With SCAN+rVV10, we obtain for BaGa2Si2 [P-3m1] (remark: doubtful: it includes the strain energy of another functional's geometry) a ΔH_f of -0.23 eV atom⁻¹.

Calculations on ZrSSe [P2_1/m] (biaxially strained by -1.5% in the (100) plane) with GW (G0W0@PBE) yield a calculated E_g^dir of 1.291 eV.

Calculations on Cs2SN2 [R-3m] with DD-RSH-CAM yield a calculated E_gap of 2.81 eV.

Calculations on TiCoSi [P-62m] (uniaxial [11-20] strain of +2.4%) with r2SCAN (remark: without LO-TO splitting) yield a highest optical phonon frequency at Γ of 450 cm^-1.

With PET-MAD-S 1.6 (machine-learned potential), we obtain for Zr6AgIn [Pm-3] a ΔH_f of -0.14 eV atom⁻¹.

Calculations on YSc2In3S6 [C2/m] with B1WC yield a calculated E_g^dir of 1.855 eV.

Calculations on CsMg4PAs2 [P4/mmm] (at 1.5 GPa) with vdW-DF-cx yield a mean atomic volume of 25.0 A^3/atom.

Calculations on Ti4PAsBiSb [P2/m] with LAK yield a near-Fermi-level density of states (DOS, window half-width ≈ 0.2 eV) of 0.620 states/eV per atom.

With PBEsol, we obtain for LiScAuIn [F-43m] a lowest zone-centre optic mode frequency (negative when imaginary) of 132.5 cm^-1 and a double refraction (n_e − n_o) of 0.000.

With HSE06, we obtain for W6AlGe [Pm-3] a near-Fermi-level density of states (DOS, window half-width ≈ 0.2 eV) of 0.393 states/eV per atom, an arithmetic mean of the Voigt and Reuss shear moduli of 156.3 GPa, a Young's modulus (Voigt–Reuss–Hill average) of 396.3 GPa, an elastic constant C11 of 567.3 GPa, an elastic constant C12 of 143.3 GPa and an elastic constant C44 of 127.2 GPa.

With PBEsol, we obtain for BaMgSe2 [Pmmn] a hole effective mass (harmonic mean over directions) of 0.596 mₑ, an arithmetic mean of the Voigt and Reuss shear moduli of 22.11 GPa, a Young's modulus (Voigt–Reuss–Hill average) of 56.93 GPa, a maximum phonon frequency at Γ (simulation cell) of 287.6 cm^-1, a Voigt-Reuss-Hill Poisson ratio ν_VRH of 0.288 and a longitudinal acoustic velocity (polycrystalline average) of 3.954 km/s.

With BEEF-vdW, we obtain for CdCN2 [C2/m] a mean atomic volume of 14.0 A^3/atom. In the lab, CdCN2 (R-3m) shows a volume of 13.10 Å³/atom (diffraction).

Calculations on SrGa2B2O7 [R32] with PBEsol (remark: without LO-TO splitting) yield a highest optical phonon frequency at Γ of 1249 cm^-1.

Calculations on GaAl6As7 [R3m] with PBEsol+D3(BJ) yield a ΔH_f of -0.35 eV atom⁻¹.

Calculations on Ca2ZrSnN4 [P2/m] with vdW-DF-cx yield a mean atomic volume of 13.1 A^3/atom.

With WC, we obtain for Ag2PbCl4 [C2/m] an electron effective mass m* of 0.75 mₑ.

With r2SCAN, we obtain for W5Cr [P4/mmm] a mass per unit volume of 17.67 g cm⁻³, an avg. NN distance r_NN of 2.692 angstrom, an a of 3.121 angstrom, a c-axis length of 9.366 angstrom and a mean distance between the W site and its first-shell neighbors of 2.804 angstrom.

Calculations on TiTa2Nb3 [P4/mmm] (on the lattice of TiTa2Mo3) with PBEsol yield a near-Fermi-level density of states (DOS, window half-width ≈ 0.2 eV) of 1.481 states/eV per atom.

With PBEsol, we obtain for BaSb2O6 [C2/m] a low-frequency dielectric constant of 11.2.

With mBEEF, we obtain for ordered In0.6Al0.4P0.8Sb0.2 [R3m] (biaxially strained by +4.5% in the (0001) plane, cell otherwise fixed) a near-Fermi-level density of states (DOS, window half-width ≈ 0.2 eV) of 0.022 states/eV per atom.

Calculations on Lu2S2Te [Immm] with PBEsol yield a shear sound speed (polycrystalline) of 2.063 km/s and an elastic Debye temperature θ_D of 227.2 K.

With vdW-DF3-opt2, we obtain for BiO2 [C2/c] (uniaxial [100] strain of -2.4%) an E_strained − E_unstrained of 3.729 meV atom⁻¹ and a longitudinal stress in uniaxial tension (+) or compression (−) of -3.313 GPa.

With HSE06, we obtain for Sc2IrNi3 [R-3m] (remark: doubtful: it includes the strain energy of another functional's geometry) a ΔH_f of -0.59 eV atom⁻¹.

Calculations on CuScSe2 [I-42d] with LDA yield an electron effective mass m* of 0.95 mₑ.

Calculations on Li3PSe4 [Pmn21] (at 1.5 GPa) with LMBJ yield a calculated E_g^dir of 2.753 eV.

Calculations on HfZr3CN3 [Pm-3m] with r2SCAN (remark: without LO-TO splitting) yield a highest optical phonon frequency at Γ of 550 cm^-1.

Calculations on K4Na3AgO4 [I-42m] with MACE-MPA-0 (machine-learned potential) yield a ΔH_f of -1.06 eV atom⁻¹.

With LDA, we obtain for CoNiB2 [Amm2] a near-Fermi-level density of states (DOS, window half-width ≈ 0.2 eV) of 0.515 states/eV per atom and a ⟨v_F⟩ of 3.277 10⁵ m/s.

Calculations on ST12 Si with PBEsol yield a low-frequency dielectric constant of 24.9. In experiments on Si (diamond, Fd-3m), the static permittivity is 12.

With LAK, we obtain for ordered Mg0.5Zn0.5La2N2 [Cmmm] a near-Fermi-level density of states (DOS, window half-width ≈ 0.4 eV) of 0.311 states/eV per atom.

Calculations on LuInW2O8 [P-3m1] with PET-MAD-S 1.6 (machine-learned potential) yield a bulk modulus B_0 of 32 GPa.

With HSE06, we obtain for BaSr2NiSi2O8 [P-3m1] a mass per unit volume of 5.047 g cm⁻³, an avg. NN distance r_NN of 1.847 angstrom, an a of 5.487 angstrom, a c-axis length of 7.008 angstrom and a mean bond length between the Ni site and its 6 nearest neighbours of 2.082 angstrom.